MACE-MPA-0 (machine-learned potential) gives TaCu (P-6m2) an E_form of 0.28 eV/atom.

WC gives Hf2Zr2CN3 (Imm2) (remark: doubtful: it includes the strain energy of another functional's geometry) an E_form of -1.74 eV/atom.

SevenNet-0+D3(BJ) (machine-learned potential) predicts that AsLu2O8P (I-4m2) has an E_form of -2.83 eV/atom.

PET-OMAD-S (machine-learned potential) gives In4P3As (R3m) an E_form of -0.20 eV/atom.

vdW-DF-cx gives Cd8S5Se3 (P3m1) (remark: doubtful: it includes the strain energy of another functional's geometry) an E_form of -0.65 eV/atom.

revPBE gives N5Sb3 (Cmcm) (remark: doubtful: it includes the strain energy of another functional's geometry) an E_form of 0.83 eV/atom.

LAK predicts that NiSi2Ti (P4/mmm) has an E_form of -0.37 eV/atom.

rev-vdW-DF2 predicts that hexagonal GeSb4Te7 (P-3m1) has an E_form of -0.13 eV/atom. In experiments on it, the formation enthalpy is -135.32 kJ/mol (layered tetradymite-like, 298 K, silver-saturated, extrapolated from 455-505 K, EMF of galvanic cells).

PBE predicts that BN2Sb (P3m1) has an E_form of 0.43 eV/atom.

AM05 gives MgO2Zn (R-3m) an E_form of -1.95 eV/atom.

PBEsol gives Ge2Pd2Th (I4/mmm) an E_form of -0.86 eV/atom.

MACE-MPA-0 (machine-learned potential) gives Cd2H2O5Si (Imm2) an E_form of -1.72 eV/atom.

SevenNet-l3i5 (machine-learned potential) gives PtSi (F-43m) an E_form of -0.43 eV/atom. Experimentally, PtSi (Pnma) has a formation enthalpy of -120 kJ/mol (298.15 K).

PBE+D3 predicts that CdS3SeZn3 (R3m) (remark: doubtful: it includes the strain energy of another functional's geometry) has an E_form of -0.79 eV/atom.

r2SCAN gives B5AlP4As2 (Cm) an E_form of -0.24 eV/atom.

LDA predicts that Fe3MnPd2Pt2 (Pmmm) (remark: doubtful: it includes the strain energy of another functional's geometry) has an E_form of 0.03 eV/atom.

r2SCAN gives Li3Ag3NAs (P3m1) (remark: doubtful: it includes the strain energy of another functional's geometry) an E_form of 0.01 eV/atom.

PBE predicts that Er2Ni2Sn (P4/mbm) has an E_form of -0.61 eV/atom.

LDA predicts that B20 AuBe has an E_form of -0.21 eV/atom.

SevenNet-0+D3(BJ) (machine-learned potential) predicts that In3GaO6 (R-3) (R-3 order with 50% unlike pairs) has an E_form of -1.72 eV/atom.

rev-vdW-DF2 gives S2Se2TaW (P-6m2) an E_form of -0.87 eV/atom.

MACE-MPA-0 (machine-learned potential) gives Pb2SeTe (P3m1) an E_form of -0.38 eV/atom.

SevenNet-0 (machine-learned potential) predicts that CaPd2Si2 (I4/mmm) has an E_form of -0.81 eV/atom.

PBE gives As4Au4Co4LaY (Pm) (remark: doubtful: it includes the strain energy of another functional's geometry) an E_form of -0.29 eV/atom.

PBE predicts that AgMo (Cmmm) (remark: doubtful: it includes the strain energy of another functional's geometry) has an E_form of 0.51 eV/atom.

PBEsol predicts that Cd2O3Zn (Immm) (remark: doubtful: it includes the strain energy of another functional's geometry) has an E_form of -1.24 eV/atom.

PBEsol predicts that As2Nb (C2/m) (remark: doubtful: it includes the strain energy of another functional's geometry) has an E_form of -0.57 eV/atom.

PET-OMAD-S (machine-learned potential) predicts that a sheet of As2Sb2SeTe5 has an E_form of -0.04 eV/atom.

PBEsol predicts that CoNi3Si4 (Pm) has an E_form of -0.61 eV/atom.

PBE+U gives FeO6Pr2V (P2_1/c) an E_form of -3.00 eV/atom.

r2SCAN predicts that MoPtS4 (P-6m2) (remark: doubtful: it includes the strain energy of another functional's geometry) has an E_form of -0.35 eV/atom.

SevenNet-l3i5 (machine-learned potential) predicts that O6Pb2TiZr (Pmm2) has an E_form of -2.37 eV/atom.